compound & space group & case & functional & remark & result & observed \\
\hline
MgIn$_{2}$Se$_{2}$Te$_{2}$ & C2 & -3.6% biaxial strain in the (001) plane & GW (G0W0 from HSE06) & - & calculated band gap 2.15 eV & - \\
tetradymite-type Bi$_{2}$Te$_{2}$Se & - & +4.5% uniaxial strain along [11-20] & PBE0 & - & calculated band gap 0.87 eV & unstrained Bi2Te2Se (kawazulite, rhombohedral tetradymite-type, R-3m): band gap = 0.3 eV (single crystal, 295 K, infrared reflectance with Kramers-Kronig analysis) \\
FeIr3 & Pm-3m & - & WC & - & magnetic moment 0.00 μB per atom & - \\
Ti$_{3}$Al & Pm$\bar{3}$n & on the lattice of V3Al & LDA & - & density of states within about 0.2 eV of the Fermi level 1.159 states/eV per atom & - \\
CsScMnI$_{6}$ & P312 & +3% biaxial strain in the (0001) plane, other dimensions held & GGA-PBEsol & - & magnetic moment 0.56 μB per atom & - \\
InTlCl$_{6}$ & R$\bar{3}$ & - & SevenNet-0 (machine-learned potential) & - & formation energy -0.91 eV per atom & - \\
W$_{2}$N & P$\bar{3}$1m & - & GGA-PBEsol & - & bulk modulus 359 GPa & - \\
NaAs$_{3}$O$_{4}$Br$_{2}$ & Amm2 & - & mTASK & - & electron effective mass 0.51 electron masses & - \\
AgCu$_{2}$VSe$_{4}$ & P$\bar{4}$2m & - & r²SCAN & - & bulk modulus 32 GPa & - \\
C$_{10}$H$_{10}$O$_{4}$Te$_{2}$ & P$\bar{1}$ & at 0.5 GPa & GW (G0W0 from r2SCAN) & - & calculated smallest direct gap 4.986 eV & - \\
Fe2Ni & Immm & -1% biaxial strain in the (010) plane & GGA-PBEsol & - & lattice constant a 2.480 Å; lattice constant b 3.436 Å; lattice constant c 7.727 Å; density 8.592 g/cm³; mean distance to the nearest neighbour 2.474 Å; shortest distance from Ni to its first shell of neighbours 2.474 Å & - \\
Ga$_{2}$Ge$_{2}$O$_{7}$ & C2/c & - & HSE & - & calculated band gap 4.76 eV & - \\
BaZrN2 & R-3m & - & HISS & doubtful & calculated smallest direct gap 1.194 eV & BaZrN2 (P4/nmm): smallest direct gap = 1.99 eV (298 K, diffuse reflectance) \\
CoAlSi & Pnma & - & GGA-PBEsol & - & formation energy -0.53 eV per atom & - \\
Lu5FeAg4 & P4/mmm & - & PBEsol+DMFT & - & largest lasting moment of a d shell in the paramagnet 0.767 μB; largest instantaneous moment of a d shell 1.848 μB; mass enhancement of the quasiparticles 1.243 & - \\
Ni$_{5}$Cu$_{7}$ & P3m1 & -2.4% biaxial strain in the (0001) plane & MEAM (force field) & - & energy relative to the unstrained cell 15.82 meV/atom; mean in-plane stress, positive in tension -9.934 GPa & - \\
CoPtNi$_{2}$Si$_{4}$ & I4mm & -2.4% biaxial strain in the (001) plane & HISS & - & density of states within about 0.2 eV of the Fermi level 0.167 states/eV per atom; energy relative to the unstrained cell 15.96 meV/atom; mean in-plane stress, positive in tension -9.640 GPa & - \\
Sn$_{3}$Se$_{2}$Te$_{4}$ & P$\bar{3}$m1 & - & HSE06+D3(BJ) & - & density of states within about 0.2 eV of the Fermi level 0.445 states/eV per atom & - \\
Hf6Al2PN & C2/m & - & PET-OMat-S (machine-learned potential) & - & formation energy -0.80 eV per atom & - \\
Sr$_{3}$SnHf$_{2}$O$_{9}$ & P4/mmm & at 1.5 GPa & GGA-PBEsol & - & electron effective mass 0.42 electron masses & - \\
MnB4 & Immm & - & HISS & - & magnetic moment 0.15 μB per atom & - \\
La$_{3}$Cu$_{2}$Zn$_{4}$ & C2/m & +2.4% shear strain between [100] and [010] & r²SCAN & - & mean distance to the nearest neighbour 2.773 Å; shortest distance from La to its first shell of neighbours 3.130 Å; longest distance from La to its first shell of neighbours 3.720 Å & - \\
Hf$_{2}$ZrS$_{4}$Te$_{2}$ & P3m1 & - & r²SCAN & - & density of states within about 0.2 eV of the Fermi level 0.198 states/eV per atom & - \\
C$_{4}$Cl$_{3}$CoO$_{4}$Pb & R3 & on the lattice of C4Cl3CoO4Sn & MGGAC & - & calculated smallest direct gap 2.479 eV & - \\
BiInOS$_{2}$ & P4/nmm & - & r2SCAN+rVV10 & - & volume 19.7 Å³ per atom & - \\
double perovskite Sr$_{2}$AlTaO$_{6}$ & Fm$\bar{3}$m & - & GGA-PBEsol & - & onset of strong absorption (10 per μm) 4.379 eV; reflectance at 589 nm 14.86 %; refractive index at 589 nm 2.254; extinction coefficient at 589 nm 0.000; refractive index at 193 nm 1.978 & - \\
V2TiReS8 & Pmm2 & - & rVV10 & - & volume 18.2 Å³ per atom & - \\
Ga$_{2}$AsSb & R3m & +1% biaxial strain in the (10-10) plane & optB88-vdW & - & density of states within about 0.2 eV of the Fermi level 0.034 states/eV per atom & - \\
Rh$_{2}$NiAl$_{4}$ & R$\bar{3}$m & -4.5% biaxial strain in the (0001) plane, other dimensions held & LDA & - & density of states within about 0.2 eV of the Fermi level 0.246 states/eV per atom & - \\
HfMo$_{2}$C$_{2}$ & R$\bar{3}$m & - & r²SCAN & - & density of states within about 0.2 eV of the Fermi level 0.522 states/eV per atom & - \\
zircon-type YVO$_{4}$ & - & +2% biaxial strain in the (100) plane, other dimensions held & SCAN+rVV10 & - & electron effective mass 1.18 electron masses & - \\
Y$_{2}$Si$_{2}$O$_{7}$ & Fd$\bar{3}$m & -0.5% uniaxial strain along [110] & SCAN & - & calculated smallest direct gap 5.658 eV & - \\